Simulation summary

ordered WTe0.5Se1.5 (Cmce, orthorhombic)
functional: HSE06
theoretical least direct gap: 1.57 eV

CaPd2As2 (Pccn, orthorhombic)
functional: r2SCAN
bulk modulus: 97 GPa

dimanganese trioxide (Mn2O3) (R-3, rhombohedral)
functional: r2SCAN
shear modulus: 73 GPa
Young's modulus: 194 GPa

Ca2Ge (Pnma)
functional: r2SCAN
volume: 28 Å³ per atom
experiment: Ca2Ge (P63mc): volume = 31.39 Å³/atom (diffraction)

LiCd2InSe2S2 (Pmc21)
functional: r²SCAN+rVV10
density: 4.65 g/cm³
energy above competing phases: 26 meV/atom
cohesive energy: 3.21 eV/atom

thallium pyrovanadate (Tl4V2O7) (P-3m1, trigonal), (20-21)-oriented surface
functional: r2SCAN
surface energy: 0.3 J/m²

Sr2AgO3 (Immm, orthorhombic)
functional: r2SCAN
shear modulus: 51 GPa
Young's modulus: 130 GPa

LaDyO2Cl2 (P4/nmm, tetragonal)
functional: r²SCAN+rVV10
hole self-trapping energy: 0.58 eV
depth of the self-trapped hole's level: 1.74 eV
hole hopping barrier: 0.00 eV

In31MoO32 (P4mm, tetragonal)
functional: r²SCANh
remark: the magnetic order is undecided
net moment: 0.0 μB per atom

Hg4CdTe5 (P21)
functional: r²SCAN+rVV10, for its lowest face
surface energy: 0.08 J/m²
ionisation energy of the face: 5.12 eV

Na4GeNb2TeO12 (C2/m)
functional: r2SCAN
theoretical least direct gap: 3.16 eV

Li2In (P6/mmm, hexagonal)
functional: r2SCAN
bulk modulus: 31 GPa

PdHf8As4Te8 (R-3m, rhombohedral)
functional: r2SCAN
net moment: 0.0 μB per atom

(20-1) Fe2O(NO3)4 surface (C2, monoclinic)
functional: r²SCAN+U+rVV10
ionization potential: 8.4 eV

K4Bi3SbO12 (R3, rhombohedral)
functional: HSE06
theoretical band gap: 3.0 eV

stumpflite (PtSb), (10-10)-oriented surface
functional: r2SCAN
work function: 4.6 eV

Li4CaO (P4/nmm, tetragonal)
functional: r2SCAN
energy of formation: -1.0 eV per atom

(0001) Au2Al3Bi surface (P-3m1, trigonal)
functional: r2SCAN
surface energy: 0.2 J/m²

V4C3N (R-3m, rhombohedral)
functional: r2SCAN
shear modulus: 179 GPa
Young's modulus: 452 GPa

Gd2O2(SeO4) (C2/c, monoclinic)
functional: HSE06, on the structure from r²SCAN, of the electrons alone, at long wavelengths
refractive index: 1.937
birefringence: 0.067

brannerite-type magnesium metavanadate (C2/m, monoclinic)
functional: r²SCAN+U
shear modulus: 40 GPa
Young's modulus: 98 GPa

RhGe16F31 (P1, triclinic)
functional: r²SCAN+D4
theoretical band gap: 2.1 eV

Pa2CBr (R-3m, rhombohedral)
functional: r²SCAN+rVV10
volume: 20 Å³ per atom

(10-10) Sc4Zr9S24 surface (P-31m, trigonal)
functional: r²SCAN+rVV10
surface energy: 0.9 J/m²

TaNiPt (Pmmn, orthorhombic)
functional: r2SCAN
net moment: 0.0 μB per atom

MgAlSnN3 (Cc)
functional: HSE06
theoretical least direct gap: 3.13 eV
density: 4.67 g/cm³

(10-10) wurtzite manganous oxide surface, on: cation
functional: r²SCAN+U
adsorption energy of CO on a metal or metalloid ion: -0.51 eV
adsorption energy of H2O on a metal or metalloid ion: -1.10 eV
adsorption energy of CO on a metal or metalloid ion less that of H2O: 0.59 eV

HgWO4 (Pca21)
functional: r²SCAN+rVV10
density: 9.11 g/cm³
cohesive energy: 5.16 eV/atom
experiment: HgWO4 (monoclinic, C2/c): density = 9.212 g/cm³

KSrCa3Co8GaGe7 (P4/nmm, tetragonal)
functional: r²SCAN+rVV10
exfoliation energy: 37.9 meV/Å²
exfoliation energy without the dispersion term: 29.3 meV/Å²

Zr6VBr11 (P-1, triclinic)
functional: r²SCAN+rVV10
volume: 29 Å³ per atom

CaPtGa4 (Cmcm, orthorhombic), neutral Ca vacancy (V(Ca)), Ca-rich chemical potentials
functional: r2SCAN
defect formation energy: 2.8 eV

RaMo6O12 (I4/m, tetragonal)
functional: HSE06
density: 7.20 g/cm³